[DFT (PBE)] marcasite-type RuAs₂: theoretical smallest direct gap = 0.759 eV
[hybrid DFT (HSE06)] orthorhombic Te₂Nb₂O₉ (space group Fdd2, #43): theoretical smallest direct gap = 4.232 eV
[hybrid DFT (HSE06)] ScTlS2 (space group P63/mmc), +2.4% biaxial strain in the (10-10) plane: theoretical smallest direct gap = 2.779 eV
[GW (G₀W₀@LDA)] ZrSnS3Se (space group P3m1), +1.5% uniaxial strain along [1-100]: theoretical smallest direct gap = 1.726 eV
[DFT (r2SCAN)] rhombohedral In₂GaAlSe₆ (space group R3, #146): theoretical smallest direct gap = 0.370 eV
[PW91] monoclinic YGaAlN₃ (space group P2₁, #4): theoretical smallest direct gap = 2.611 eV
[GW (G₀W₀@PBE)] NaMgF3 (space group Pm-3m): theoretical smallest direct gap = 10.81 eV
[rSCAN] K2Te (space group Fm-3m): theoretical smallest direct gap = 2.477 eV
[PBEsol0] tetragonal ScGaB₂N₄ (space group P4̄2m, #111): theoretical smallest direct gap = 4.576 eV
[HSE06@PBE] monoclinic InAlN₂ (space group Cm, #8), -2.25% [010] uniaxial strain: theoretical smallest direct gap = 2.315 eV [lab value: Al0.5In0.5N (alloy, wurtzite, P63mc): optical gap = 2.56 eV (film, sputtered on sapphire, degenerate n-type 10^20-10^21 cm-3, Burstein-Moss shifted)]
[HSEsol] Al3GaBi4 (space group P-43m), +1% biaxial strain in the (001) plane: theoretical smallest direct gap = 0.226 eV
[HSE06@PBE] Mo₃S₅Te, 2D sheet: theoretical smallest direct gap = 1.234 eV
[PBE0@PBE] rutile GeO2 (space group P42/mnm), -2.4% uniaxial strain along [001]: theoretical smallest direct gap = 4.461 eV [lab value: unstrained GeO2 (rutile, P42/mnm): band gap = 4.68 eV]
[MS2] cubic BaTiO₃, ε_biax = +2% in the (001) plane: theoretical smallest direct gap = 2.125 eV [lab value: unstrained BaTiO3 (Pm-3m): band gap = 3.41 eV (thermal gap from high-temperature equilibrium conductivity (above 600 C), conductivity minimum vs PO2)]
[DFT (PBEsol)] GeSiO4 (space group C2221), +1.2% shear strain between [010] and [100]: theoretical smallest direct gap = 3.983 eV
[vdW-DF-cx] monoclinic Ge₂Sb₂Se₂Te₃ (space group Cm, #8), +1.5% strain along [100], no Poisson relaxation (remark: doubtful: the gap is so narrow that the bands may be crossed or inverted): theoretical smallest direct gap = 0.142 eV
[PBE+D3(BJ)] monoclinic Ga₈Te₃Se₃S₂ (space group Cm, #8), +3% [010] uniaxial strain: theoretical smallest direct gap = 0.428 eV
[B3LYP] tetragonal Sr₂HfSnO₆ (space group P4/m, #83): theoretical smallest direct gap = 6.059 eV
[DFT (PBEsol)] monoclinic LaScSi₂O₇ (space group C2, #5), external pressure of 12 GPa: theoretical smallest direct gap = 5.205 eV
[DFT (PBE)] CdHgIn2Al2O8 (space group Pm), -0.8% biaxial strain in the (001) plane: theoretical smallest direct gap = 0.556 eV
[HSE06+D3(BJ)-ATM] rhombohedral MgCd₂Zn₂S₅ (space group R3m, #160), external pressure of 6 GPa: theoretical smallest direct gap = 2.838 eV
[rVV10] tetragonal PbZrO₃ (space group P4mm, #99): theoretical smallest direct gap = 2.542 eV
[r2SCAN0] cubic RbCdCl₃: theoretical smallest direct gap = 4.959 eV
[DFT-LDA] MgZnO2 (space group P-4m2), +1.5% shear strain between [100] and [001]: theoretical smallest direct gap = 2.091 eV [lab value: MgZnO2 (alloy, P63mc): band gap = 4.5 eV (film)]